Computed values

With SevenNet-l3i5 (machine-learned potential), we obtain for In2GaAlSb4 (P-4m2) a volume of 33.2 Å3/atom. With PET-OMAD-S (machine-learned potential), we obtain for In3AlP3As (Cm) a volume of 24.7 Å3/atom. With PBEsol, we obtain for cubic perovskite KGeI3 a bulk modulus K of 21 GPa. With PBEsol, we obtain for TaMo2CrN4 (P3m1) (9 GPa) (remark: doubtful) a DOS within ~0.2 eV of E_F of 0.382 states/eV per atom. With PBEsol, we obtain for ZrCo3B2 (P6/mmm) (+1% uniaxial strain along [11-20]) a DOS within ~0.2 eV of E_F of 0.545 states/eV per atom, a strain energy E_s of 0.880 meV/atom and a σ (uniaxial, tension positive) of 3.009 GPa. With PBE, we obtain for Pb2P2S7 (C2) (+0.5% uniaxial strain along [001]) (remark: doubtful: it relaxed to a cell whose proportions differ from the given one's by over 8%) a volume of 27.3 Å3/atom. Calculations on Si (Pm-3m) (-1% biaxial strain in the (111) plane) with PET-OMAD-S (machine-learned potential) yield a strain energy E_s of 0.814 meV/atom and a mean in-plane normal stress in the tension-positive convention of -0.802 GPa. Calculations on Mn2Co3Pt3 (Pmm2) with r²SCAN (remark: doubtful: it relaxed to a cell whose proportions differ from the given one's by over 8%) yield a calculated E_g of 0.00 eV. Calculations on Ca2ZnN2 (I4/mmm) (+0.8% (001) biaxial strain) with GLLB-SC (remark: doubtful) yield an electron band mass of 1.42 m_e. With PBE+U, we obtain for Ag2Mn3BiO8 (R-3m) a formation enthalpy of -1.45 eV per atom. Calculations on InGaP2 (R-3m) with PBE yield a formation enthalpy of 0.01 eV per atom. With MACE-MPA-0 (machine-learned potential), we obtain for Ag3Mo (Fm-3m) (remark: not the ground state) a volume of 17.8 Å3/atom. With PBE, we obtain for VWMo2S8 (P3m1) a DOS within ~0.4 eV of E_F of 0.144 states/eV per atom, a degree of spin polarisation around E_F of -26.35 % and a largest local spin magnetic moment μ_spin of 1.018 Bohr magnetons. Calculations on Sr3ReH7 (P63/mmc) with PBEsol yield a volume of 15.0 Å3/atom. Calculations on Sr3Co2O5Cl2 (I4/mmm) (-2% biaxial strain in the (001) plane) with PBEsol yield a lattice parameter a of 3.725 Å, a lattice constant c of 24.97 Å, a density ρ of 5.096 g/cm^3, a mean nearest-neighbour (NN) spacing of 2.213 Å, a min. Co–1NN distance of 1.848 Å and a largest Co–ligand distance in the first coordination shell of 1.882 Å. Experimentally, unstrained Sr3Co2O5Cl2 (I4/mmm) has a = 3.914, c = 24.01 Å (diffraction). With PBEsol, we obtain for a 2D sheet of Ga2SeS a minimum optical phonon frequency ω_min at the Γ point (imaginary modes negative) of 60.72 cm^-1.